## cubic Co8TiMn3Ga4 [Pm-3m]
DFT-PBEsol results
total magnetic moment per atom: 0.82 μB per atom

## rhombohedral Tl3AsS3 [R3m], (0001) biaxial strain, ε = +0.8%
HSE06@PBE results
theoretical band gap Eg: 1.30 eV

## tetragonal Ba2Ga7Sn [P-4m2]
DFT-PBEsol results
cell volume per atom: 23.1 Å³/atom

## monoclinic Nb2S9 [C2/c]
r²SCAN+D3(BJ) results
theoretical band gap Eg: 1.24 eV

## Ca2Ti2S3O3 [Fmm2]
DFT-r2SCAN results
theoretical band gap Eg: 0.91 eV

## monoclinic Cd3Zn2STe4 [Cm], P = 3 GPa
DFT-HSE06 results
theoretical band gap Eg: 1.77 eV

## magnesite (MgCO3) [R-3c]
DFT-PBEsol results
cell volume per atom: 9.3 Å³/atom
experiment: volume 9.31 Å³/atom (diffraction)

## tetragonal Pb2ZrO2Se2 [I4/mmm], +1% uniaxial deformation along [110]
DFT-HSE06 results
theoretical smallest valence-to-conduction band gap at the same k-point: 2.183 eV
harmonic mean of the directional hole effective masses: 0.260 m₀
E_strained − E_unstrained: 1.365 meV per atom
uniaxial stress (+ tensile, − compressive): 2.130 GPa

## monoclinic WCo2 [C2/m]
rMS-RPBEl results
average DOS within approximately ±0.2 eV of the Fermi level: 1.029 states/eV per atom

## orthorhombic UCo2Si2 [Fmmm], (001) biaxial strain, ε = +3%
DFT-PBEsol results
cell volume per atom: 14.3 Å³/atom

## monoclinic ordered GeS0.75Te0.25 [C2/c]
PET-OMat-S (machine-learned potential) results
remark: doubtful: it relaxed to a cell whose proportions differ from the given one's by over 8%
formation enthalpy: -0.16 eV/atom

## monoclinic VPO5 [C2/c]
DFT-HSE06 results
theoretical band gap Eg: 2.42 eV

## triclinic SnTeS4 [P-1], P-1 ordering, 58% unlike pairs
HSE06+D3 results
theoretical band gap Eg: 1.61 eV

## trigonal OsF6 [P-31m]
rev-vdW-DF2 results
average DOS within approximately ±0.2 eV of the Fermi level: 0.915 states/eV per atom
degree of spin polarisation around EF: 100 %
maximum local spin moment: 1.392 Bohr magnetons

## orthorhombic FeTeMoO6 [P21212]
DFT-r2SCAN results
remark: not the ground state; doubtful: it includes the strain energy of another functional's geometry
formation enthalpy: -1.59 eV/atom

## cubic ScNiLiAl [F-43m]
BEEF-vdW results
formation enthalpy: -0.45 eV/atom

## monoclinic Mg2GaSbN4 [Pm]
BEEF-vdW results
theoretical band gap Eg: 0.53 eV

## rhombohedral MgLa2HfO6 [R3]
SevenNet-l3i5 (machine-learned potential) results
Hill-averaged shear modulus GH: 64.39 GPa
Young's modulus (Voigt–Reuss–Hill average): 161.2 GPa
C11: 245.4 GPa
C12: 116.2 GPa
C13: 52.55 GPa
C33: 125.8 GPa

## monoclinic Sn2GeTe3 [C2/c]
DFT-r2SCAN results
density: 6.298 g/cm³
nearest-neighbor distance averaged over all atoms: 3.060 Å
a: 7.669 Å
length of lattice vector b: 13.23 Å
lattice constant c: 7.632 Å
conventional unit-cell parameter β: 109.4 degrees

## monoclinic Ba4Ru2SO7 [C2/m]
mBEEF results
average DOS within approximately ±0.4 eV of the Fermi level: 0.543 states/eV per atom

## trigonal W2MoS2Se2Te2 [P3m1]
DFT-r2SCAN results
remark: doubtful: the gap is so narrow that the bands may be crossed or inverted
theoretical smallest valence-to-conduction band gap at the same k-point: 0.252 eV

## Mn2RuAuSb2 [P-4m2], +3% uniaxial strain along [110], other dimensions held
PBEsol+SOC results
total magnetic moment per atom: 1.19 μB per atom

## tetragonal SrRuAs [P4/nmm]
rVV10 results
cell volume per atom: 25.4 Å³/atom

## cubic TlPtF3 [Pm-3m]
MACE-MPA-0 (machine-learned potential) results
lowest Γ-point phonon frequency excluding acoustic modes (imaginary reported as negative): 38.55 cm-1

## TiAl3Cu12 [Fmm2], +1% uniaxial strain along [100], other dimensions held
PET-OMAD-S (machine-learned potential) results
E_strained − E_unstrained: 0.911 meV per atom
uniaxial stress (+ tensile, − compressive): 2.391 GPa

## tetragonal Sr2IrPt3In4 [P-4m2], P = 1.5 GPa
DFT-HSE06 results
cell volume per atom: 22.7 Å³/atom

## GaAl3As2P2 [Pm]
PBEsol+SOC results
theoretical band gap Eg: 1.27 eV

## monoclinic Hf2FeCo6 [C2/m], (010) biaxial strain, ε = +1%
PET-OMat-S (machine-learned potential) results
E_strained − E_unstrained: 1.975 meV per atom
half-trace of the in-plane stress tensor (compression negative): 2.441 GPa

## orthorhombic Cu2ZnSiTe4 [Ama2]
DFT-HSE06 results
onset of the high-absorption region (α ≥ 10/μm): 1.852 eV
reflectance (589 nm): 32.81 %
index of refraction n for 589 nm light: 3.484
optical extinction coefficient at a wavelength of 589 nm: 0.797
index of refraction n for 193 nm light: 2.030
optical extinction coefficient at a wavelength of 193 nm: 2.303

## tetragonal Sc2Ti2Ni7Pd5 [I-42m], (001) in-plane biaxial strain of +3%, no out-of-plane cell relaxation
DFT-r2SCAN results
theoretical band gap Eg: 0.00 eV

## tetragonal SrTa2O6 [P4/mmm]
TPSS results
cell volume per atom: 14.0 Å³/atom
experiment: SrTa2O6 (Pnma): volume 13.12 Å³/atom (diffraction)

## monoclinic HfMoSn2S8 [C2/m], (001) biaxial strain, ε = +1.6%
PBEsol+DMFT results
highest long-lived on-site d-electron moment in the paramagnetic (PM) phase: 1.187 Bohr magnetons
largest equal-time local magnetic moment of any d shell: 2.045 Bohr magnetons